Computed values

We ran PET-OMAD-S (machine-learned potential) on zircon-type ScAsO4 (I41/amd) and found that its Hill-averaged shear modulus GH is 70.13 GPa, its Hill-averaged Young's modulus is 181.7 GPa, its elastic tensor component C11 is 240.8 GPa, its elastic tensor component C12 is 56.27 GPa, its elastic tensor component C13 is 109.8 GPa and its elastic tensor component C33 is 347.4 GPa. We ran DFT (PBEsol) on rhombohedral CuScO2 and found that its Hill-averaged shear modulus GH is 47.10 GPa, its Hill-averaged Young's modulus is 127.9 GPa, its elastic tensor component C11 is 218.5 GPa, its elastic tensor component C12 is 72.30 GPa and its elastic tensor component C13 is 109.6 GPa. When RbLaO2 (R-3m) is calculated with PET-OMAD-S (machine-learned potential), the Hill-averaged shear modulus GH is 60.03 GPa, the Hill-averaged Young's modulus is 146.9 GPa, the elastic tensor component C11 is 180.1 GPa, the elastic tensor component C12 is 50.62 GPa, the elastic tensor component C13 is 12.34 GPa and the elastic tensor component C33 is 294.4 GPa. When BaGaGeH (P3m1) is calculated with DFT (PBEsol), the Hill-averaged shear modulus GH is 38.69 GPa, the Hill-averaged Young's modulus is 91.84 GPa, the elastic tensor component C11 is 122.7 GPa, the elastic tensor component C12 is 23.60 GPa and the elastic tensor component C13 is 26.13 GPa. We ran DFT (PBEsol) on GaScN2 (R3m) and found that its Hill-averaged shear modulus GH is 53.40 GPa, its Hill-averaged Young's modulus is 144.1 GPa, its elastic tensor component C11 is 264.3 GPa, its elastic tensor component C12 is 110.6 GPa and its elastic tensor component C13 is 97.45 GPa. When antifluorite Li2S (Fm-3m) (at 20 GPa) is calculated with PET-OMAD-S (machine-learned potential), the Hill-averaged shear modulus GH is 54.38 GPa, the Hill-averaged Young's modulus is 142.4 GPa, the elastic tensor component C11 is 185.7 GPa, the elastic tensor component C12 is 94.32 GPa, the elastic tensor component C44 is 61.09 GPa and the Poisson's ratio νH in the Hill approximation is 0.310. When Zr3HfN4 (Cmmm) is calculated with PET-OMat-S (machine-learned potential), the Hill-averaged shear modulus GH is 131.0 GPa, the Hill-averaged Young's modulus is 332.3 GPa, the Poisson's ratio νH in the Hill approximation is 0.269, the longitudinal sound speed in the polycrystalline material is 6.868 km s⁻¹, the transverse acoustic velocity vT in polycrystalline form is 3.863 km s⁻¹ and the elastic-constant Debye temperature TD is 558.6 K. We ran DFT (PBEsol) on antifluorite Rb2Te (Fm-3m) (-1% uniaxial strain along [001]) and found that its Hill-averaged shear modulus GH is 5.70 GPa, its Hill-averaged Young's modulus is 14.91 GPa, its strain-induced change in total energy is 0.252 meV atom⁻¹, its uniaxial normal stress (compression negative) is -0.160 GPa and its Poisson's ratio νH in the Hill approximation is 0.309. When otavite (CdCO3) is calculated with DFT (PBEsol), the Hill-averaged shear modulus GH is 35.05 GPa, the Hill-averaged Young's modulus is 94.46 GPa, the elastic tensor component C11 is 189.6 GPa, the elastic tensor component C12 is 99.27 GPa and the elastic tensor component C13 is 78.94 GPa. We ran DFT (PBEsol) on In2GaP3 (I-4m2) and found that its Hill-averaged shear modulus GH is 37.05 GPa, its Hill-averaged Young's modulus is 94.79 GPa, its elastic tensor component C11 is 128.2 GPa, its elastic tensor component C12 is 30.31 GPa and its elastic tensor component C13 is 55.22 GPa. We ran PET-OMAD-S (machine-learned potential) on GaAlN2 (R3m) and found that its Hill-averaged shear modulus GH is 107.3 GPa, its Hill-averaged Young's modulus is 270.5 GPa, its elastic tensor component C11 is 361.5 GPa, its elastic tensor component C12 is 116.8 GPa, its elastic tensor component C13 is 85.98 GPa and its elastic tensor component C33 is 391.9 GPa. When rock-salt SnTe (Fm-3m) is calculated with PET-OMAD-S (machine-learned potential), the Hill-averaged shear modulus GH is 21.67 GPa, the Hill-averaged Young's modulus is 55.76 GPa, the elastic tensor component C11 is 123.2 GPa, the elastic tensor component C12 is 3.70 GPa, the elastic tensor component C44 is 9.21 GPa and the Poisson's ratio νH in the Hill approximation is 0.286. In experiments on SnTe (Fm-3m), the shear modulus is 20.8 GPa (isotropic average of measured elastic constants), the Young's modulus is 51.2 GPa (ultrasonic pulse echo), the C11 is 109.3 GPa (298 K), the C12 is 2.1 GPa (298 K), the C44 is 9.69 GPa (298 K) and the Poisson's ratio is 0.3 (ultrasonic pulse echo). We ran DFT (PBEsol) on MgZnO2 (R-3m) and found that its Hill-averaged shear modulus GH is 84.59 GPa, its Hill-averaged Young's modulus is 218.2 GPa, its elastic tensor component C11 is 309.7 GPa, its elastic tensor component C12 is 110.6 GPa and its elastic tensor component C13 is 98.82 GPa. We ran PET-OMat-S (machine-learned potential) on BeZnS2 (P-4m2) and found that its Hill-averaged shear modulus GH is 45.62 GPa, its Hill-averaged Young's modulus is 115.0 GPa, its elastic tensor component C11 is 146.9 GPa, its elastic tensor component C12 is 29.84 GPa, its elastic tensor component C13 is 59.98 GPa and its elastic tensor component C33 is 125.4 GPa. We ran SevenNet-l3i5 (machine-learned potential) on face-centered cubic Re and found that its Hill-averaged shear modulus GH is 96.86 GPa, its Hill-averaged Young's modulus is 267.1 GPa, its elastic tensor component C11 is 455.1 GPa, its elastic tensor component C12 is 324.6 GPa, its elastic tensor component C44 is 126.2 GPa and its Poisson's ratio νH in the Hill approximation is 0.379. Experimentally, Re (P63/mmc) has a Poisson's ratio of 0.29 (single crystal, Hill average of measured single-crystal constants). Experimentally, Re (hcp, P63/mmc) has a shear modulus of 179 GPa (298 K) and a Young's modulus of 470 GPa (298 K). We ran PET-OMat-S (machine-learned potential) on NaCl-type SnAs and found that its Hill-averaged shear modulus GH is 38.60 GPa, its Hill-averaged Young's modulus is 96.83 GPa, its elastic tensor component C11 is 163.0 GPa, its elastic tensor component C12 is 17.08 GPa, its elastic tensor component C44 is 24.47 GPa and its Poisson's ratio νH in the Hill approximation is 0.254.